Computed values

Mg3NF3 in Pm-3m, #221, (111) biaxial strain, ε = +1.2% / HSE06@PBE / computed direct band gap: 5.048 eV
tin(IV) oxide in I-42d, #122 / r²SCAN+D3(BJ) / computed direct band gap: 2.970 eV; vs experiment: SnO2 (rutile, P42/mnm): band gap 3.6 eV (direct, low temperature)
B2AsSb in R3m, +1.5% uniaxial strain along [0001] / PBE0@PBE / computed direct band gap: 2.872 eV
AlBP2 in R3m, #160 / PBE0@PBE / computed direct band gap: 3.029 eV
greenockite (cadmium(II) sulfide), (0001) biaxial strain, ε = +0.5% / PBE0@PBE / computed direct band gap: 2.829 eV; vs experiment: unstrained CdS (hexagonal, P63mc): band gap 2.42 eV
Sr2ZnN2 in I4/mmm, #139, (001) biaxial strain, ε = +0.75% / vdW-DF-C09 / computed direct band gap: 0.712 eV
ordered In0.5Sc0.5N in R3m, #160 / WC / computed direct band gap: 1.320 eV
cadmium dichloride in R-3m, #166, (0001) biaxial strain, ε = +2.4% / HSE06@PBE / computed direct band gap: 4.669 eV; vs experiment: unstrained CdCl2 (R-3m): band gap 6.4 eV (single crystal, near-normal-incidence reflectance)
otavite (cadmium(II) carbonate) in R-3c, #167, at a pressure of 6 GPa / PBE0@PBE / computed direct band gap: 6.542 eV
ordered Cd0.5Hg0.5S in P-4m2, #115 / LDA (remark: doubtful: the gap is so narrow that the bands may be crossed or inverted) / computed direct band gap: 0.057 eV
ZnTe in F-43m, -1.5% biaxial strain in the (001) plane / HSE06 / computed direct band gap: 2.297 eV; vs experiment: unstrained ZnTe (F-43m): band gap 2.2 eV (approximate)
CsO3Br in R3m, #160 / PBE / computed direct band gap: 3.924 eV
cadmium(II) telluride, (001) biaxial strain, ε = -1.5% / HSE06 / computed direct band gap: 1.590 eV; vs experiment: unstrained CdTe (F-43m): band gap 1.44 eV (298 K)
RbLuS2 in R-3m, #166 / HSE06 / computed direct band gap: 4.120 eV
ordered Ge0.25Si0.75 in P3m1, #156, (0001) biaxial strain, ε = -1% / HSE06@PBE / computed direct band gap: 1.488 eV
diamond-cubic Ge in Fd-3m, at 4.5 GPa / revPBE / computed direct band gap: 0.625 eV
cubic dirubidium selenide / GW (G₀W₀@LDA) / computed direct band gap: 3.551 eV
dipotassium sulfide in Fm-3m, #225 / PBE / computed direct band gap: 2.490 eV
rutile-type silicon(IV) oxide, uniaxial strain ∥ [110]: -3.6% / HSE06@PBE / computed direct band gap: 7.773 eV; vs experiment: unstrained SiO2 (P42/mnm): optical gap 8.75 eV (single crystal, 290 K, optical absorption threshold)
NaCl-type calcium monoselenide, uniaxial strain ∥ [001]: +0.75% / HSE06 / computed direct band gap: 4.086 eV; vs experiment: unstrained CaSe (Fm-3m): smallest direct gap 4.9 eV (at an unstated temperature)
dilithium oxide in Fm-3m, #225 / HSE06@PBE / computed direct band gap: 7.097 eV
tetragonal lead titanium oxide in P4mm, #99, ε_biax = +2.4% in the (001) plane, all other strains zero / GW (G₀W₀@PBE) / computed direct band gap: 3.958 eV
zinc monoselenide / HSE06@PBE / computed direct band gap: 2.391 eV; vs experiment: band gap 2.82 eV
ordered AlP0.5As0.5 in P-4m2, #115 / HSE06 / computed direct band gap: 2.142 eV